First-principles data

Measurements on undoped C (diamond, Fd-3m) find a band gap of 5.5 eV (bulk). According to PBE0@PBE, Si substituting for C in C (Fd-3m) (1 in 32) has a theoretical widest DOS gap near the Fermi level E_F of 5.517 eV and a theoretical electronic gap between occupied and empty levels of 5.517 eV.

According to r²SCAN, neutral copper in an interstitial position (Cu_i) in CaZnF4 (C2/c) (24 atoms per supercell) has a theoretical widest DOS gap near the Fermi level E_F of 1.413 eV and a theoretical electronic gap between occupied and empty levels of 0.249 eV.

According to LDA+U, magnesium at the manganese position (Mg_Mn) in manganese titanate (MnTiO3) (R3c) (1 out of 8) has a theoretical widest DOS gap near the Fermi level E_F of 1.748 eV and a theoretical electronic gap between occupied and empty levels of 1.748 eV.

At the LDA level, a neutral selenium-on-molybdenum antisite (Se_Mo) (next to 3 S and 3 Se) in Mo2SSe3 (P3m1) (24 atoms per supercell) shows a theoretical widest DOS gap near the Fermi level E_F of 0.292 eV and a theoretical electronic gap between occupied and empty levels of 0.000 eV.

At the PBE+D3 level, Zn2SSe (P3m1) shows a theoretical widest DOS gap near the Fermi level E_F of 1.287 eV and a theoretical electronic gap between occupied and empty levels of 1.287 eV.

Experiment gives undoped ZrTiO4 (alloy, Pbcn) a band gap of 3.65 eV (diffuse reflectance at room temperature). According to PBE+U, nitrogen at the oxygen position (N_O) (site 1 of 4) in zirconium titanate (ZrTiO4) (C2/m) (1 out of 24) has a theoretical widest DOS gap near the Fermi level E_F of 1.813 eV and a theoretical electronic gap between occupied and empty levels of 0.921 eV.

At the HSE level, Mg2ZnO3 (P-6m2) shows a theoretical widest DOS gap near the Fermi level E_F of 3.646 eV and a theoretical electronic gap between occupied and empty levels of 3.646 eV.

At the GGA-PBE level, indium at the tin position (In_Sn) in kesterite CZTS (1 out of 4) shows a theoretical widest DOS gap near the Fermi level E_F of 0.259 eV and a theoretical electronic gap between occupied and empty levels of 0.000 eV.

In the lab, ZnS (P63mc) shows a band gap of 3.85 eV (4H). According to PBE0, 4H-zinc sulfide (P6_3mc) has a theoretical widest DOS gap near the Fermi level E_F of 3.991 eV and a theoretical electronic gap between occupied and empty levels of 3.991 eV.

At the PBE0 level, nitrogen at the oxygen position (N_O) in zinc chromite (ZnCr2O4) (I4_1/amd) (1 out of 16) (remark: doubtful) shows a theoretical widest DOS gap near the Fermi level E_F of 2.584 eV.

According to PBE+D3, lead at the antimony position (Pb_Sb) (3-fold site) in Sb2SSeI2 (P2_1/m) (1 out of 8) has a theoretical widest DOS gap near the Fermi level E_F of 1.429 eV and a theoretical electronic gap between occupied and empty levels of 0.000 eV.

In the lab, undoped GaSe (P-6m2) shows a band gap of 2.1 eV (10 K, indirect gap). At the PBE+D3(BJ) level, indium at the gallium position (In_Ga) (site 1 of 2) in epsilon-gallium selenide (1 out of 16) shows a theoretical widest DOS gap near the Fermi level E_F of 0.712 eV and a theoretical electronic gap between occupied and empty levels of 0.712 eV.

At the GGA-PBE level, zirconium at the hafnium position (Zr_Hf) (4-fold site) in Hf2SnSiO8 (I-4m2) (1 out of 4) shows a theoretical widest DOS gap near the Fermi level E_F of 3.716 eV and a theoretical electronic gap between occupied and empty levels of 3.716 eV.

At the r²SCAN level, SnBi4Te7 (P-3m1) shows a theoretical widest DOS gap near the Fermi level E_F of 0.534 eV and a theoretical electronic gap between occupied and empty levels of 0.534 eV.

Experiment gives undoped SiC (2H, P63mc) a band gap of 3.2 eV. At the GGA-PBE level, a neutral silicon vacancy defect (Vac_Si) in 2H-silicon carbide (+1.5% biaxial strain in the (0001) plane, 36-atom supercell) shows a theoretical widest DOS gap near the Fermi level E_F of 1.943 eV and a theoretical electronic gap between occupied and empty levels of 0.000 eV.

According to HSE03, a neutral O vacancy (next to 3 Mn) in Zn2Mn3O8 (P63mc) (26-atom cell) (remark: doubtful) has a theoretical widest DOS gap near the Fermi level E_F of 0.712 eV.

At the r²SCAN+D3(BJ)-ATM level, zinc at the aluminum position (Zn_Al) (site 2 of 4) in Al4Se3S (P3m1) (1 out of 16) (remark: doubtful: the moment doesn't fit the electron count, so bands are partly filled on this k-mesh) shows a theoretical widest DOS gap near the Fermi level E_F of 0.986 eV and a theoretical electronic gap between occupied and empty levels of 0.000 eV.

Experiment gives undoped HfO2 (phase not stated) a band gap of 5.8 eV. At the optB86b-vdW level, a neutral oxygen vacancy defect (Vac_O) in tetragonal hafnium oxide (24 atoms per supercell) shows a theoretical widest DOS gap near the Fermi level E_F of 2.762 eV and a theoretical electronic gap between occupied and empty levels of 1.411 eV.

As measured, WMoS2Se2 (alloy, P63/mmc) has an optical gap of 1.74 eV (nanostructure, UV-Vis absorbance). According to r²SCAN+D3(BJ), arsenic at the selenium position (As_Se) (site 1 of 4) in WMoS2Se2 (P3m1) (1 out of 16) has a theoretical widest DOS gap near the Fermi level E_F of 0.588 eV and a theoretical electronic gap between occupied and empty levels of 0.000 eV.

At the RPBE level, silver at the zinc position (Ag_Zn) (site 2 of 2) in SrCaZn4P4 (P-1) (1 out of 12) shows a theoretical widest DOS gap near the Fermi level E_F of 0.927 eV and a theoretical electronic gap between occupied and empty levels of 0.000 eV.

According to PBEsol+D3(BJ), a neutral aluminum vacancy defect (Vac_Al) (next to 3 As and 1 P) in Al3PAs2 (P3m1) (24 atoms per supercell) has a theoretical widest DOS gap near the Fermi level E_F of 0.992 eV and a theoretical electronic gap between occupied and empty levels of 0.000 eV.

At the HSEsol level, tellurium at the iodine position (Te_I) in Sr2H3I (P-3m1) (1 out of 4) shows a theoretical widest DOS gap near the Fermi level E_F of 2.565 eV and a theoretical electronic gap between occupied and empty levels of 0.000 eV.

At the PBEsol+D3(BJ) level, Al2AsSb (P-4m2) shows a theoretical widest DOS gap near the Fermi level E_F of 0.633 eV and a theoretical electronic gap between occupied and empty levels of 0.633 eV.

According to HSE, TiPtGe (R3m) (under -0.5% of biaxial strain in the (111) plane) has a theoretical widest DOS gap near the Fermi level E_F of 1.652 eV and a theoretical electronic gap between occupied and empty levels of 1.652 eV.

According to HSE06@PBE, TaNbO5 (P1) has a theoretical widest DOS gap near the Fermi level E_F of 4.058 eV and a theoretical electronic gap between occupied and empty levels of 4.058 eV.

Experimentally, ZrSSe (P-3m1) has a band gap of 1.46 eV (single crystal, n-type, approximate). At the rVV10 level, aluminum at the zirconium position (Al_Zr) (next to 3 S and 3 Se) in ZrSSe (P1) (1 out of 12) shows a theoretical widest DOS gap near the Fermi level E_F of 0.538 eV and a theoretical electronic gap between occupied and empty levels of 0.000 eV.

Measurements on undoped NaCl (Fm-3m) find a band gap of 8.6 eV (298 K). At the HSE06@PBE level, Br substituting for Cl in rock-salt NaCl (Fm-3m) (1 in 16) shows a theoretical widest DOS gap near the Fermi level E_F of 6.304 eV and a theoretical electronic gap between occupied and empty levels of 6.304 eV.

According to HSE, gallium at the tin position (Ga_Sn) in ZrSnS4 (P3m1) (1 out of 4) has a theoretical widest DOS gap near the Fermi level E_F of 1.416 eV and a theoretical electronic gap between occupied and empty levels of 0.000 eV.

According to HSE06@PBE, Ga2S2Te (I4_1md) has a theoretical widest DOS gap near the Fermi level E_F of 2.845 eV and a theoretical electronic gap between occupied and empty levels of 2.845 eV.

At the r²SCAN level, a 2D sheet of Sb3GaSe4Te2 shows a theoretical widest DOS gap near the Fermi level E_F of 0.505 eV and a theoretical electronic gap between occupied and empty levels of 0.505 eV.

At the GFN1-xTB (tight binding) level, a neutral Mo-on-W antisite (site 1 of 2) in W2MoS4Se2 (P3m1) (36-atom cell) shows a theoretical widest DOS gap near the Fermi level E_F of 1.122 eV and a theoretical electronic gap between occupied and empty levels of 1.122 eV.

At the SCAN level, a neutral germanium vacancy defect (Vac_Ge) (4-fold site) in spinel germanium nitride (28 atoms per supercell) shows a theoretical widest DOS gap near the Fermi level E_F of 1.596 eV and a theoretical electronic gap between occupied and empty levels of 0.495 eV.